DFT results

PBE predicts that Al4AsPS3 (P-6m2) has a volume per atom of 19.7 Å³ per atom. PBE gives TiPtSi$_{2}$(100) (Pmn2$_{1}$, No. 31) (thickness t = 8.1 Å) (remark: doubtful: it includes the strain energy of another functional's geometry) a surface energy of 1.02 J m⁻². PBEsol predicts that PtNiSi$_{2}$(010) (Pmc2$_{1}$, No. 26) (thickness t = 17.4 Å) has a N(E) within ~0.2 eV of E$_{F}$ of 0.426 states/eV per atom. MS2 predicts that a neutral Co interstitial in CoNi3Si8 (Pm-3m) (24-atom cell) has a N(E) within ~0.4 eV of E$_{F}$ of 0.198 states/eV per atom. PBEsol gives W incorporated on the Zr sublattice (W$_\text{Zr}$) in ordered Hf$_{0.6}$Zr$_{0.4}$N (C2/m, No. 12) (1 in every 6 substituted) a N(E) within ~0.4 eV of E$_{F}$ of 0.318 states/eV per atom. PBEsol gives 1H-CaAlSi(11-20) (P-6m2, No. 187) (thickness t = 4.2 Å) a N(E) within ~0.2 eV of E$_{F}$ of 1.159 states/eV per atom. PBEsol predicts that Ge incorporated on the Si sublattice (Ge$_\text{Si}$) (site 1 of 2) in Ta$_{6}$Ni$_{16}$Si$_{7}$ G phase (1 in every 7 substituted) has an a-axis lattice constant of 11.15 Å, a ⟨d$_{NN}$⟩ (dopant site, 8-fold coordination) of 2.286 Å and a ΔV$_{atom}$/V$_{atom}$ of 0.772 %. r2SCAN gives the (010) surface of TaNb2N3 (Cm) (8.8 Å film) a calculated band-gap energy of 0.00 eV. r2SCAN gives a neutral Si-on-Ge antisite (Si$_\text{Ge}$) (next to 1 Ge and 3 Si) in ordered Si$_{0.5}$Ge$_{0.5}$ (Amm2, No. 38) (in-plane biaxial strain of -1.2%, (100) orientation (pseudocubic {110}), 32-atom simulation cell) a calculated largest eigenvalue gap in the neighborhood of the Fermi level of 0.608 eV and a calculated HOMO-LUMO energy gap ΔE$_{HL}$ of 0.608 eV. Experiment gives Si0.5Ge0.5 (alloy, amorphous) an optical gap of 1.45 eV (film, hydrogenated a-Si,Ge:H, about 50 at.% Ge, glow discharge, Tauc plot). r2SCAN predicts that a neutral N interstitial (N$_\text{i}$) in eta-Hf$_{3}$N$_{2}$ (supercell size: 35 atoms, chemical potential limit: N-rich) (remark: doubtful) has a formation enthalpy of -3.26 eV. PBE+D3 gives Zn2AsBr (11-20) (R3m, #160) (slab thickness = 6.1 Å) an ionization energy of 5.33 eV. PBE predicts that the (100) surface of IrSbTe (Pca21) (12.8 Å film) (remark: doubtful: it includes the strain energy of another functional's geometry) has a surface energy of 0.98 J m⁻². PBEsol predicts that MoPt2-type VPt$_{2}$(001) (thickness t = 16.8 Å) has a N(E) within ~0.2 eV of E$_{F}$ of 1.048 states/eV per atom. HSE06+D3(BJ)-ATM gives Sc$_{2}$InN$_{3}$(10-10) (P-3m1, No. 164) (thickness t = 11.1 Å) a calculated smallest valence-to-conduction band gap at the same k-point of 0.895 eV. PBE gives 9R-ZnS(11-20) (R3m, No. 160) (thickness t = 7.5 Å) a surface energy of 0.44 J m⁻². r2SCAN predicts that the (11-20) surface of ZnSnAsSb (R3m) (4.3 Å film) has a surface energy of 0.45 J m⁻². PET-MAD-S 1.6 (machine-learned potential) predicts that the neutral W vacancy (V$_\text{W}$) (next to 6 S) in WSeS (P-3m1, No. 164) (36-atom supercell, elemental reference states) (remark: doubtful: it includes the strain energy of another functional's geometry) has a formation enthalpy of 5.50 eV. PBE predicts that TiTaRu2 (Fm-3m) has an average v$_{F}$ of 3.388 10⁵ m/s. r2SCAN predicts that the neutral O interstitial (O$_\text{i}$) in Al$_{4}$Hf$_{3}$C$_{6}$ (R-3m, No. 166) (supercell of 52 atoms) has a N(E) within ~0.4 eV of E$_{F}$ of 0.122 states/eV per atom. r2SCAN gives marcasite-type RuAs$_{2}$(010) (thickness t = 9.3 Å) a surface energy of 1.45 J m⁻². PBE gives LaRu$_{2}$Si$_{2}$(100) (I4/mmm, No. 139) (thickness t = 4.2 Å) a work function of 4.14 eV. r2SCAN predicts that Sc$_{2}$Ni$_{2}$Sn(100) (P4/mbm, No. 127) (thickness t = 10.7 Å) (remark: doubtful: it includes the strain energy of another functional's geometry) has a surface energy of 1.52 J m⁻². PBE gives LaCuOTe(100) (P4/nmm, No. 129) (thickness t = 6.3 Å) a calculated band-gap energy of 0.84 eV. In the lab, bulk LaCuOTe (P4/nmm) shows a band gap of 2.4 eV (powder, optical measurement). r2SCAN predicts that Al incorporated on the Pb sublattice (Al$_\text{Pb}$) (site 1 of 2) in Pb$_{3}$CdSe$_{4}$ (R-3m, No. 166) (1 in every 12 substituted) has a calculated largest eigenvalue gap in the neighborhood of the Fermi level of 0.530 eV and a calculated HOMO-LUMO energy gap ΔE$_{HL}$ of 0.000 eV.